DFT results

We ran DFT (r2SCAN) on MgBeSnPbAs4 in P1, #1 (remark: doubtful: it includes the strain energy of another functional's geometry) and found that its enthalpy of formation is -0.25 eV/atom. We ran PET-OMat-S+D3(BJ) (machine-learned potential) on Mg2HgCdSe4 in P3, #143 and found that its K0 is 49 GPa. We ran PBEsol+D3 on CaAg2SnS4 in I-42m, #121 and found that its effective mass of electrons is 0.22 m0. When cubic BaFeO3 in Pm-3m, #221 is calculated with SCAN, the magnetic moment is 0.80 μB/atom. As measured, it has a saturation moment per atom of 0.7 μB (cubic perovskite, powder, in a saturating field, magnetisation). We ran TM on W3Pt in Pm-3n, #223 (biaxially strained by +1% in the (001) plane) and found that its volume per atom is 15.9 Å3/atom. When FeCo2Al in P4/mmm, #123 is calculated with DFT (r2SCAN), the volume per atom is 11.3 Å3/atom. When Au2ZnSiS3Se in Cm, #8 is calculated with DFT (PBEsol) (remark: doubtful: it relaxed to a cell whose proportions differ from the given one's by over 8%), the volume per atom is 20.9 Å3/atom. We ran DFT (r2SCAN) on LaAg2InO2Se2 in P4mm, #99 and found that its enthalpy of formation is -1.43 eV/atom. We ran MACE-MPA-0 (machine-learned potential) on CoPt4 in I4/mmm, #139 (remark: without LO-TO splitting) and found that its highest-frequency Γ mode without LO–TO splitting is 213 1/cm. When tetragonal rutile vanadium dioxide (↑↓↑↓ spin order) is calculated with hybrid DFT (HSE06), the magnetic moment is 0.00 μB/atom. We ran DFT (PBEsol) on Na4HgP2 in R-3m, #166 (remark: doubtful) and found that its mean high-frequency relative permittivity is 6.082 and its direction-averaged n(0) is 2.466. When ZnBH5 in C2/c, #15 is calculated with DFT (r2SCAN), the effective mass of electrons is 0.51 m0. We ran PET-OMAD-S (machine-learned potential) on In2Ga4AsPSb4 in Cm and found that its K0 is 49 GPa. We ran DFT (PBEsol) on Ba2IrPtSe6 in Fm-3m (at 4 GPa) and found that its near-Fermi-level density of states (DOS, window half-width ≈ 0.2 eV) is 1.012 states/eV per atom. We ran DFT (r2SCAN) on LuNiGa5 in P4/mmm, #123 and found that its wavenumber of the lowest-lying optical phonon at the Brillouin zone centre (negative if imaginary) is 89.39 1/cm. When UVC2 in Pnma, #62 (under uniaxial strain of +2.25% in the [001] direction, other dimensions fixed) is calculated with hybrid DFT (HSE06), the near-Fermi-level density of states (DOS, window half-width ≈ 0.4 eV) is 0.565 states/eV per atom. We ran rev-vdW-DF2 on SnPt3S8 in C2/m, #12 (remark: doubtful) and found that its effective mass of electrons is 0.45 m0. We ran DFT (r2SCAN) on CdAl7 in Fm-3m, #225 and found that its enthalpy of formation is 0.10 eV/atom. We ran GFN1-xTB (tight binding) on Ga4BPAs4 in Imm2 and found that its volume per atom is 21.3 Å3/atom. When Ca3MoO6 in C2/m, #12 is calculated with DFT (r2SCAN), the effective mass of electrons is 1.24 m0. We ran DFT (PBEsol) on Ca4NiAu3 in Pmm2 and found that its near-Fermi-level density of states (DOS, window half-width ≈ 0.2 eV) is 0.475 states/eV per atom. We ran SevenNet-0 (machine-learned potential) on BaRh3Sn2 in P6/mmm, #191 (biaxially strained by -1% in the (11-20) plane) and found that its volume per atom is 21.3 Å3/atom. We ran DFT (r2SCAN) on Mg2Co2Ga3 in C2/m, #12 (biaxially strained by -2% in the (001) plane) and found that its calculated band-gap energy is 0.00 eV. When CrNi3S6 in R-3, #148 (at the lattice parameters of CrMn3S6) is calculated with hybrid DFT (HSE06), the largest local spin magnetic moment μ_spin is 2.558 Bohr magnetons.